DFT results

Compound  Symmetry  Case  Functional  Remark  Calculated band gap [eV]  lab value
germanium monotelluride  -  2D slab  RPBE  -  1.00  -
MgZn5O6  P31m  +2% biaxial strain in the (10-10) plane  PBE0@PBE  -  3.45  -
ordered Ga₀.₂₅Sc₀.₇₅N  C2/m  -  PBEsol  -  0.48  -
CsTlBr₃  Pm3̄m  -  r2SCAN  -  0.00  -
titanium(IV) sulfide  P3̄m1  in the SnS₂ lattice  HSE06  doubtful: the step to a band edge, which was taken from another method's bands, may not hold here  1.02  unstrained TiS2 (C6 (CdI2 type), P-3m1): optical gap 0.7 eV (298 K, near-stoichiometric, slightly Ti-rich)
ordered W₀.₅Mo₀.₅SSe  Cm  +1% (100) biaxial strain, out-of-plane dimension fixed  GFN1-xTB (tight binding)  -  0.70  W0.5Mo0.5SSe (alloy, P63/mmc): optical gap 1.74 eV (nanostructure, UV-Vis absorbance)
MoSi2-type Cr₂Al  -  -  optB88-vdW  -  0.00  -
Zn5Se4Te  I-4m2  +1% biaxial strain in the (100) plane  PBE+D3(BJ)  -  0.88  -